First-principles data

Calculations on a freestanding sheet of MgCd2Cl6 with MS1 yield an electron affinity of 3.38 eV. Calculations on orthorhombic Sc4PBi3 (space group No. 65) with r2SCAN yield a density of states within about 0.4 eV of the Fermi level of 0.228 states/eV per atom. With PET-OMat-S (machine-learned potential), we obtain for trigonal Ca2MgS3 (space group No. 164) an energy of formation of -1.89 eV per atom. With HSE12, we obtain for orthorhombic CrCoP (space group No. 62) a net moment of 1.33 μB per atom. Calculations on In7GeN6As2 (space group P1) (middle pair) with PBEsol (remark: doubtful) yield a density of states within about 0.4 eV of the Fermi level of 0.147 states/eV per atom and an interaction energy of the pair (negative for attraction) of -0.020 eV. With PBEsol+DMFT, we obtain for orthorhombic Cr5Al (space group No. 65) a largest lasting moment of a d shell in the paramagnet of 0.702 μB, a largest instantaneous moment of a d shell of 2.103 μB and a mass enhancement of the quasiparticles of 1.561. With r2SCAN, we obtain for triclinic niobium trisulphide a calculated widest gap near the Fermi level of 0.475 eV and a calculated gap between filled and empty levels of 0.475 eV. When NbS3 (P-1) is measured, the band gap is 1.0 eV (photoconduction edge). With MACE-MPA-0 (machine-learned potential), we obtain for a (001)-oriented monoclinic Ca2Ir2GaAl surface (space group No. 15) (6.2 Å film) a surface energy of 0.99 J/m².